Computed values

Calculations on rutile TiO₂ (P4₂/mnm) with PBE yield an average volume per atom of 11 Å³ per atom. When it is measured, the volume is 10.39 Å³/atom (300 K, diffraction).
With HSE06, we obtain for rutile SnO₂ (P4₂/mnm) (-0.8% strain applied along the [001] axis) a computed Eg (direct) of 2.893 eV. When unstrained SnO2 (rutile, P42/mnm) is measured, the band gap is 3.62 eV (298 K).
Calculations on α-BeO with HSE06@PBE yield a computed band-gap energy of 9.3 eV. Measurements on BeO (P63mc) find a band gap of 10.6 eV.
With PBE, we obtain for wurtzite InP (P63mc) (+1.5% uniaxial strain along [0001]) an electron band mass of 0.04 m_e. In experiments on InP (P63mc), the electron mass is 0.078 m_e (nanostructure, along c, magneto-photoluminescence up to 29 T).
With PBE+U, we obtain for InZnVO₄ (P222₁) an average volume per atom of 12 Å³ per atom.
Calculations on IrPt₄Al₇ (P2/m) (pressurized to 8 GPa) with PBE yield a density of states within about 0.4 eV of the Fermi energy of 0.314 states/eV per atom.
With MACE-MPA-0 (machine-learned potential), we obtain for Mn₂PtGa (Pmmm) (-1% strain applied along the [010] axis) an average volume per atom of 14 Å³ per atom.
With PBE, we obtain for ordered InP₀.₅As₀.₅ (P-4m2) (pressurized to 2 GPa) an average volume per atom of 27 Å³ per atom.
With PBE, we obtain for rutile-type ZnF₂ a polycrystalline shear modulus in the Voigt-Reuss-Hill approximation of 32.37 GPa, a Young's modulus (Voigt–Reuss–Hill average) of 86.93 GPa, an elastic stiffness constant C11 of 103.4 GPa, an elastic stiffness constant C12 of 75.96 GPa and an elastic stiffness constant C13 of 80.62 GPa. Experimentally, ZnF2 (P42/mnm) has a shear modulus of 39.37 GPa (rutile, 296 K, Hill average from single-crystal elastic constants, ultrasonic pulse), a C11 of 125.5 GPa, a C12 of 91.8 GPa and a C13 of 83 GPa.
With PBE, we obtain for V₈CN (P4/mmm) (pressurized to 3 GPa) a relative change in volume ΔV/V0 of -1.325 %.
Calculations on SnWO₅ (I4mm) (pressurized to 20 GPa) with MACE-MPA-0 (machine-learned potential) yield an average volume per atom of 16 Å³ per atom.
With PBE, we obtain for HfZrNi₂Si₄ (Pm) (-0.75% (001) biaxial strain) a density of states within about 0.2 eV of the Fermi energy of 0.267 states/eV per atom.
With LAK, we obtain for BaNi₂PbSi (I4mm) (cell parameters taken from BaNi₂GeSi) a density of states within about 0.2 eV of the Fermi energy of 0.652 states/eV per atom.
With GFN1-xTB (tight binding), we obtain for Ru₇Rh (Amm2) (applied [001]–[100] shear of +3.6%) a strain-induced change in total energy of 7.592 meV per atom and a σ_shear of 4.811 GPa.
Calculations on antifluorite Mg₂Sn with PBE yield an average volume per atom of 26 Å³ per atom. As measured, it has a volume of 25.80 Å³/atom (diffraction).
Calculations on ε-CoSi with r2SCAN yield an average volume per atom of 11 Å³ per atom.